Formula & Symmetry & System & experimental value & Method & Remark & Volume [Å3/atom] \\
\hline
rhombohedral YIn$_3$O$_6$ & R3 & - & - & r2SCAN+D3(BJ) & - & 13 \\
monoclinic GeSi$_{11}$ & Cm & - & - & GFN1-xTB (tight binding) & - & 22 \\
orthorhombic MnFeCo$_2$Ni$_4$ & Pmm2 & (001) plane strained biaxially by +0.75% & - & DFT (PBEsol) & - & 11 \\
monoclinic SnGeSi$_{10}$ & Cm & - & - & DFT (PBE) & - & 22 \\
W3MoSi8 & C2/m & at 10 GPa & - & DFT (PBE) & - & 13 \\
SnSiGe & Cm & -0.8% biaxial strain in the (100) plane & - & GFN1-xTB (tight binding) & - & 26 \\
rhombohedral ordered Sc$_{0.625}$Al$_{0.375}$N & R$\bar{3}$m & under uniaxial strain of -4.5% in the [1$\bar{1}$00] direction & - & SevenNet-l3i5+D3(BJ) (machine-learned potential) & - & 10 \\
hexagonal LiFeO$_2$ (lithium iron(III) oxide) & P6$_3$mc & (0001) plane strained biaxially by +0.75% & - & MACE-MPA-0 (machine-learned potential) & not the ground state & 10 \\
monoclinic ordered Hf$_{0.25}$Ti$_{0.75}$Si & Pm & (001) plane strained biaxially by +1% & - & PET-OMat-S (machine-learned potential) & - & 16 \\
spinel zinc thioaluminate & - & under uniaxial strain of -0.8% in the [110] direction & unstrained ZnAl2S4 (Fd-3m): volume 17.88 Å³/atom (diffraction) & DFT (PBE) & - & 18 \\
HfTiN & Cmmm & -3% biaxial strain in the (100) plane & - & PET-MAD-S 1.6 (machine-learned potential) & - & 13 \\
rhombohedral ZnHfO$_3$ & R3c & - & - & PET-MAD-S 1.6 (machine-learned potential) & - & 12 \\
monoclinic Ge$_4$InBi$_3$Te$_{10}$ & Pm & - & - & rev-vdW-DF2 & - & 34 \\
tetragonal europium titanate & - & (001) plane strained biaxially by -1.2% & unstrained EuTiO3 (Pm-3m): volume 11.91 Å³/atom (diffraction) & MACE-MPA-0 (machine-learned potential) & - & 12 \\
orthorhombic TiSiO$_4$ (titanium orthosilicate) & Cmmm & (010) plane strained biaxially by +0.5% & - & rigid-ion Morse (force field) & - & 9 \\
KCsClI & P4/mmm & at 2 GPa & - & PBEsol+D3 & - & 40 \\
HfSSe & P3m1 & +1% biaxial strain in the (0001) plane & - & vdW-DF & - & 26 \\
Ge3Sn & P-4m2 & - & - & SevenNet-0 (machine-learned potential) & - & 27 \\
trigonal RuMo$_2$Si$_6$ & P$\bar{3}$m1 & at p = 3 GPa & - & MACE-MPA-0 (machine-learned potential) & - & 15 \\
Ta3VS10 & Pmm2 & - & - & DFT (PBE) & - & 22 \\
orthorhombic CoB (cobalt monoboride) & Cmcm & under uniaxial strain of +2.4% in the [100] direction & unstrained CoB (Pnma): volume 7.86 Å³/atom (diffraction) & r2SCAN meta-GGA & - & 8 \\
tetragonal Ge$_2$ZrTiO$_6$ & P4mm & - & - & r2SCAN meta-GGA & - & 13 \\
LaYLu2O6 & Pm & - & - & DFT (PBE) & - & 14 \\
stannite Cu$_2$HgSnSe$_4$ & I$\bar{4}$2m & under uniaxial strain of +1.5% in the [001] direction & unstrained Cu2HgSnSe4 (I-42m): volume 24.25 Å³/atom (diffraction) & SevenNet-l3i5 (machine-learned potential) & - & 26 \\
monoclinic Ni$_5$Ge$_3$ & C2/c & (100) plane strained biaxially by -3% & - & DFT (PBEsol) & - & 12 \\
SnHfS3 & Pnma & -2% uniaxial strain along [010] & unstrained SnHfS3 (Pnma): volume 23.42 Å³/atom (diffraction) & DFT (PBEsol) & - & 23 \\
monoclinic LiBSe$_2$ & Cm & - & - & PET-OMat-S (machine-learned potential) & - & 22 \\
trigonal ordered Ga$_{0.875}$Al$_{0.125}$P & P3m1 & (0001) plane strained biaxially by -1% & - & GFN1-xTB (tight binding) & - & 22 \\
collapsed tetragonal CaFe2As2 & I4/mmm & -0.8% biaxial strain in the (110) plane & - & TPSS & - & 16 \\
tetragonal SrSnBi$_2$ & I4/mmm & under uniaxial strain of -0.8% in the [110] direction & - & BLYP & doubtful: it relaxed to a cell whose proportions differ from the given one's by over 8% & 38 \\
monoclinic ordered Mg$_{0.125}$Zn$_{0.875}$O & C2/m & (001) plane strained biaxially by +1% & - & rigid-ion Morse (force field) & - & 9 \\
trigonal ordered Ga$_{0.5}$Al$_{0.5}$N & P3m1 & (0001) plane strained biaxially by -0.5% & - & DFT (PBEsol) & - & 11 \\